DFT results

crystal & space group & system & theory & volume [A^3/atom] & experiment \\
\hline
rhombohedral Br$_{12}$Cs$_{3}$In$_{2}$Li$_{2}$Rb & No. 160 & - & r2SCAN & 32.9 & - \\
Mg2TiSnO6 & R3 & - & PET-MAD-S 1.6 (machine-learned potential) & 10.8 & - \\
Ni4Sn3Si & Pm & +1.5% biaxial strain in the (010) plane & MACE-MPA-0 (machine-learned potential) & 15.8 & - \\
K2NiO2 & I4/mmm & -3% biaxial strain in the (001) plane & PET-OMat-S (machine-learned potential) & 19.7 & unstrained K2NiO2 (I4/mmm): volume 20.06 Å³/atom (diffraction) \\
CdInGe & F-43m & - & PET-OMAD-S (machine-learned potential) & 24.6 & - \\
Ag$_{3}$Zn$_{3}$Sn$_{2}$ & Pm & -0.5% biaxial strain parallel to (010) & MACE-MPA-0 (machine-learned potential) & 19.6 & - \\
CdHfO3 & R32 & - & MACE-MPA-0+D3(BJ) (machine-learned potential) & 13.3 & - \\
tin antimonide & P6/mmm & - & r2SCAN+rVV10 & 27.7 & SnSb (Fm-3m): volume 28.79 Å³/atom (diffraction) \\
TiMo$_{2}$ & Fmmm & +1% biaxial strain parallel to (010) & MACE-MPA-0 (machine-learned potential) & 16.0 & - \\
famatinite Cu$_{3}$SbS$_{4}$ & I-42m & +1.5% biaxial strain parallel to (001) & PBEsol & 19.2 & unstrained Cu3SbS4 (I-42m): volume 19.49 Å³/atom (diffraction) \\
MgFeCr$_{4}$O$_{8}$ & Imm2 & under uniaxial strain of +0.75% in the [100] direction & SevenNet-0 (machine-learned potential) & 11.1 & - \\
SiSn & C2/m & - & GFN1-xTB (tight binding) & 26.9 & - \\